ordered Cd0.2Hg0.8Te in R3m, rhombohedral; PET-MAD-S 1.6+D3(BJ) (machine-learned potential); lowest optical phonon at the zone centre (negative if imaginary): 12.67 cm⁻¹
RbLaAl2As2 in Pm, monoclinic, Sb incorporated on the As sublattice (SbAs) (3-fold site), site fraction 1/8; PBE; substitution energy: 0.42 eV
(001)-oriented rock-salt AgCl surface, 14.0 Å slab; PBEsol; electron affinity: 4.70 eV; vs expt.: AgCl (Fm-3m): electron affinity 3 eV
Ta2MoCN2 in Pm, monoclinic; PET-OMat-S (machine-learned potential); volume: 10.8 Å³/atom
Ir3Rh in I4/mmm, (100) surface, 5.7 Å film; LDA (remark: doubtful: it includes the strain energy of another functional's geometry); surface energy: 3.38 J/m2
Hg3AsSe4I in P63mc; CHGNet 0.3.0+D3(BJ) (machine-learned potential); volume: 28.5 Å³/atom
BaAl4 in I4/mmm, Si substituting for Al (5-fold site), under +1.5% of biaxial strain in the (001) plane, 1 in 20; PBE; density of states within about 0.4 eV of the Fermi level: 0.311 states/eV per atom
(110)-oriented thortveitite-type In2Ge2O7 surface, 15.9 Å slab; LDA (remark: doubtful: it includes the strain energy of another functional's geometry); surface energy: 1.26 J/m2
chalcopyrite CuGaS2; PBE+D3(BJ); volume: 18.8 Å³/atom; vs expt.: volume 18.72 Å³/atom (diffraction)
GeSSe in P3m1, trigonal, free-standing 2D crystal, number of layers: 1; HSE03 (remark: doubtful); electron affinity: 5.37 eV
B11 TiCu; PBEsol; density of states within about 0.4 eV of the Fermi level: 0.618 states/eV per atom
(001)-oriented TiGeSi surface in C2/c, monoclinic, 8.6 Å slab; PBEsol; density of states within about 0.2 eV of the Fermi level: 0.812 states/eV per atom